First-principles data

compound & space group & case & method & remark & result & experiment \\
\hline
GaCu$_2$AuLu$_4$ & R$\bar{3}$m & in the unit cell of Sc$_4$AuCu$_2$Ga & vdW-DF & - & density of states within about 0.2 eV of the Fermi energy 0.580 states/eV per atom & - \\
GaAl$_2$P$_2$As & I4mm & ε$_{biax}$ = +1.5% in the (110) plane & HSE & - & density of states within about 0.2 eV of the Fermi energy 0.319 states/eV per atom & - \\
Sc5Sb4S & I4/mmm & - & HSE & - & atomic volume 23.7 Å³/atom & - \\
Rh$_5$RuTi$_2$ & I4/mmm & - & r²SCAN & - & theoretical density 10.55 g/cm³; mean nearest-neighbor separation 2.704 Å; cell parameter a 5.409 Å; c-axis lattice parameter 7.658 Å; mean Ru-site bond distance (CN = 12) 2.705 Å & - \\
AgHSe & Cc & - & PET-OMAD-S (machine-learned potential) & - & lowest zone-center optical phonon frequency (negative if imaginary) 51.41 1/cm & - \\
Ta & Im-3m & +0.5% biaxial strain in the (111) plane & GGA-PBEsol & - & density of states within about 0.2 eV of the Fermi energy 1.341 states/eV per atom; ⟨v$_F$⟩ 6.008 10⁵ m/s; strain energy E$_s$ 0.957 meV atom⁻¹; average of the two in-plane principal stresses (tension taken as positive) 1.511 GPa & - \\
CuRu$_2$Zr$_3$ & Cmmm & - & PET-OMat-S (machine-learned potential) & - & atomic volume 17.5 Å³/atom & - \\
C40 titanium disilicide & P6$_2$22 & under 1.5 GPa & LDA & - & atomic volume 13.4 Å³/atom & TiSi2 (Fddd) at ambient pressure: volume = 14.14 Å³/atom (diffraction) \\
CuPt$_3$Ge$_6$ & R$\bar{3}$m & - & LDA & - & density of states within about 0.2 eV of the Fermi energy 0.340 states/eV per atom & - \\
Cu$_3$Au$_4$Fe & Pmmm & - & PBEsol+DMFT & - & largest lasting magnetic moment of any d shell in the paramagnetic regime 2.673 μB; max. instantaneous d moment 2.801 μB & - \\
post-perovskite magnesium metagermanate & - & under 8 GPa & HSE & - & calculated E$_{gap}$ 5.23 eV & MgGeO3 (Pbca) at ambient pressure: optical gap = 5.68 eV (polycrystal, 295 K, diffuse reflectance) \\
Si5Ge4Sn & Imm2 & -1.2% uniaxial strain along [001] & GGA-PBEsol & - & strain energy E$_s$ 0.983 meV atom⁻¹; σ$_{uniaxial}$ (tensile > 0) -1.107 GPa & - \\
In$_2$Pt$_2$Mg$_3$ & R$\bar{3}$m & - & HSE & - & bulk modulus K 94 GPa & - \\
HfSrBaS$_4$ & Cmmm & ε$_{biax}$ = -0.5% in the (001) plane & M08-HX & - & calculated E$_{gap}$ 3.92 eV & - \\
cubic zinc sulfide & - & - & PBEsol+D3(BJ) & - & relative energy vs. the P63mc polymorph -0.76 meV atom⁻¹ & - \\
Co$_3$W & Pm$\bar{3}$n & - & LDA & - & magnetic moment 0.63 μ_B/atom & - \\
Ba4PbSeI2 & P2/m & - & HSE & - & calculated minimum direct band gap 0.240 eV & - \\
MnPd5P & P4/mmm & on the lattice of MnNi5P & WC & - & magnetic moment 0.59 μ_B/atom & unstrained MnPd5P (anti-CeCoIn5-type tetragonal, P4/mmm): saturation moment per atom = 0.5714 μB (powder, 2 K, isothermal magnetization) \\
Ti3Cu4 & I4/mmm & -1.6% uniaxial strain along [001] & r²SCAN & - & magnetic moment 0.07 μ_B/atom & - \\
VAg$_3$Sc$_3$S$_8$ & R$\bar{3}$m & - & r²SCAN & - & ΔE$_f$ -1.31 eV per atom & - \\
PbCo$_2$Mn & Fm$\bar{3}$m & under uniaxial strain of +1.5% in the [001] direction, other dimensions fixed & PBEsol+SOC & - & density of states within about 0.2 eV of the Fermi energy 0.380 states/eV per atom; maximum local spin moment 3.247 μB; largest single-atom μ$_{orb}$ (magnitude) 0.043 μB & - \\
Ni$_3$Fe$_5$Mn$_2$ & P2/m & - & optPBE-vdW & doubtful & atomic volume 11.2 Å³/atom & - \\
Al$_3$InN$_4$ & R3m & - & r²SCAN+rVV10 & - & calculated E$_{gap}$ 1.69 eV & - \\
Fe7Al2 & P-3m1 & - & MEAM (force field) & - & atomic volume 12.0 Å³/atom & - \\
YAsO4 & P21/c & - & SevenNet-l3i5 (machine-learned potential) & - & ΔE$_f$ -2.15 eV per atom & - \\
Al$_5$NbW$_2$ & I4/mmm & - & PET-OMAD-S (machine-learned potential) & - & ΔE$_f$ -0.13 eV per atom & - \\
cubic calcium metasilicate perovskite & Pm$\bar{3}$m & under 6 GPa & N12 & - & atomic volume 8.7 Å³/atom & CaSiO3 (P-1) at ambient pressure: volume = 12.18 Å³/atom (diffraction) \\
Sn$_2$NbS$_3$Se$_3$ & R3 & under 2 GPa & r²SCAN+rVV10 & - & ΔV/V$_0$ -5.587 % & - \\
silicon monotelluride (SiTe) & Cmc2$_1$ & under uniaxial strain of +1.5% in the [001] direction, other dimensions fixed & TASK & - & orientationally averaged effective hole mass (harmonic average) 0.691 mₑ & - \\
Sr$_2$SeI$_2$ & R$\bar{3}$m & - & LDA (VWN) & - & orientationally averaged effective hole mass (harmonic average) 0.745 mₑ & - \\
gold difluoride (AuF$_2$) & Cmce & - & rVV10 & - & atomic volume 15.7 Å³/atom & - \\
SnLu$_2$O & P4/nmm & - & PBEsol+SOC & - & density of states within about 0.2 eV of the Fermi energy 0.164 states/eV per atom & - \\